Computed values

optB88-vdW gives hexagonal MoS (molybdenum monosulfide) (space group P63/mmc, No. 194) an electronic density of states near the Fermi level (within about 0.2 eV) of 1.014 states/eV per atom and an average Fermi velocity of 4.105 10⁵ m/s.
DFT-PBEsol gives tetragonal RuRhTi2 (space group P4/mmm, No. 123) (lattice parameters set to RuRhAl2 values) an electronic density of states near the Fermi level (within about 0.2 eV) of 0.717 states/eV per atom and an average Fermi velocity of 4.234 10⁵ m/s.
In the lab, unstrained KI (NaCl structure, Fm-3m) shows an electronic permittivity of 2.69 (square of refractive index). In the lab, unstrained KI (cubic, Fm-3m) shows a refractive index of 1.631 (single crystal, at 2000 nm, 298 K). DFT-PBEsol gives KI (space group Pm-3m) (+2.4% biaxial strain in the (110) plane, other dimensions held) a lowest Γ-point phonon frequency excluding acoustic modes (imaginary reported as negative) of 57.62 1/cm, an orientationally averaged electronic relative permittivity ε_r,∞ of 3.306 and a directionally averaged long-wavelength refractive index of 1.818.
PBE+U predicts that Cd3ZnSe2Te2 (space group P3m1) (-3% uniaxial strain along [0001]) has a computed E_g (direct) of 0.186 eV.
DFT-PBEsol predicts that tetragonal ordered Hf0.75Zr0.25O2 (space group P-4m2, No. 115) (biaxially strained by +1.5% in the (100) plane, cell otherwise fixed) (remark: doubtful) has a hole effective mass (harmonic mean over directions) of 1.211 mₑ.
rev-vdW-DF2 predicts that Pb2ZnSe3 (space group P3m1) has an electron effective mass m* of 0.41 mₑ.
DFT-PBE predicts that tetragonal YInAlN3 (space group I4mm, No. 107) has an average volume per atom of 12 Å³/atom.
DFT-PBE predicts that rhombohedral ordered YSc0.5Ga0.5N2 (space group R-3m, No. 166) (lattice parameters set to Y2ScInN4 values) has an average distance from each atom to its closest neighbor of 2.352 Å and a mean bond length between the Ga site and its 6 nearest neighbours of 2.305 Å.
In experiments on KNbO3 (Pm-3m), the highest zone-centre phonon is 815 cm⁻¹ (cubic, 1180 K, LO3 mode, IR reflectance). DFT (LDA) predicts that KNbO3 (space group Pm-3m) (remark: without LO-TO splitting) has a maximum zone-center phonon frequency (no LO-TO splitting) of 522 1/cm.
DFT-PBEsol predicts that a 2D form of HgI2 (mercury diiodide) (remark: doubtful) has a hole effective mass (harmonic mean over directions) of 0.796 mₑ.
BLYP gives monoclinic PtCuAl5 (space group Cm, No. 8) (lattice parameters set to NiCuAl5 values) an electronic density of states near the Fermi level (within about 0.2 eV) of 0.309 states/eV per atom.
PBEsol+D3 predicts that CuAu-ordered Al0.5In0.5As (under uniaxial strain of +1.6% in the [110] direction) has an electron effective mass m* of 0.06 mₑ.
PET-OMat-S (machine-learned potential) gives rhombohedral Co2PtNi2 (space group R-3m, No. 166) a bulk modulus K of 194 GPa.
CHGNet 0.3.0 (machine-learned potential) predicts that hexagonal Ru7Rh3 (space group P-6m2, No. 187) (+1.5% shear deformation between [1-100] and [0001]) has a strain energy E_s of 0.381 meV atom⁻¹ and a shearing stress (τ) of 0.575 GPa.
rSCAN predicts that a sheet of In2Te3 has a vacuum work function of 5.7 eV.
PET-OMat-S (machine-learned potential) gives PtNi2RuAl2 (space group P4mm) an average volume per atom of 13 Å³/atom.
DFT (LDA) predicts that cubic KTaO3 (potassium tantalum oxide) (space group Pm-3m, No. 221) (remark: doubtful) has a hole effective mass (harmonic mean over directions) of 1.465 mₑ.
Experiment gives W0.5Mo0.5SSe (alloy, P63/mmc) an optical gap of 1.74 eV (nanostructure, UV-Vis absorbance). optB88-vdW gives hexagonal ordered W0.5Mo0.5SSe (space group P-6m2, No. 187) (biaxially strained by +3% in the (0001) plane, cell otherwise fixed) (remark: doubtful: the gap is so narrow that the bands may be crossed or inverted) a computed E_g (direct) of 0.352 eV.
DFT (r2SCAN) predicts that tetragonal LuNbO4 (lutetium orthoniobate) (space group P-4m2, No. 115) (under an applied pressure of 10 GPa) has a dilatation ΔV/V of -4.648 %.
DFT (r2SCAN) gives GaAl3N4 (space group P3m1) (-0.8% uniaxial strain along [0001]) a strain energy E_s of 0.810 meV atom⁻¹ and a uniaxial stress (tension positive) of -2.883 GPa.
PBE+D3(BJ) predicts that MoVS4 (space group P-6m2) has an electronic density of states near the Fermi level (within about 0.2 eV) of 0.300 states/eV per atom, a spin polarisation near the Fermi level of -38.24 % and a largest atomic spin magnetic moment of 0.683 μ_B.
DFT (r2SCAN) gives triclinic NaFeGe3O8 (space group P-1, No. 2) a magnetic moment of 0.0 μ_B/atom.
DFT-PBE gives orthorhombic Ca3AsSb (space group Pmm2, No. 25) (under biaxial strain of +2% in the (001) plane) a computed band gap of 0.8 eV.
DFT-PBE predicts that orthorhombic WTiO4 (space group Cmmm, No. 65) has a crystallographic density D_x of 7.379 g/cc, an average distance from each atom to its closest neighbor of 1.991 Å, a unit-cell edge length a of 6.685 Å, a b-axis length of 6.925 Å, a length of lattice vector c of 2.875 Å and a mean bond length between the Ti site and its 6 nearest neighbours of 1.998 Å.
DFT-PBEsol gives rhombohedral Al8C4S3O (space group R3m, No. 160) (under biaxial strain of +0.5% in the (0001) plane) a computed band gap of 0.3 eV.
DFT (LDA) predicts that monoclinic ordered CuAlS0.5Se1.5 (space group C2, No. 5) has a mean bond length between the Al site and its 4 nearest neighbours of 2.360 Å.
SCAN gives trigonal K2PtC2 (space group P-3m1, No. 164) an average volume per atom of 24 Å³/atom.
DFT-PBE predicts that rock-salt hafnium(IV) carbide (under biaxial strain of +1% in the (001) plane) (remark: without LO-TO splitting) has a maximum zone-center phonon frequency (no LO-TO splitting) of 438 1/cm.
PW91 predicts that cubic RbKPtI6 (space group F-43m, No. 216) has a heat of formation of -0.9 eV per atom.
PBE+U predicts that tetragonal Ba4Zr3VO12 (space group P4/mmm, No. 123) has a largest atomic spin magnetic moment of 1.000 μ_B.
BLYP gives rhombohedral VCr2AlO6 (space group R3, No. 146) (remark: not the ground state; doubtful: it includes the strain energy of another functional's geometry) a heat of formation of -2.6 eV per atom.
AM05 predicts that LaGaGe (space group I41md) has an electronic density of states near the Fermi level (within about 0.2 eV) of 0.331 states/eV per atom.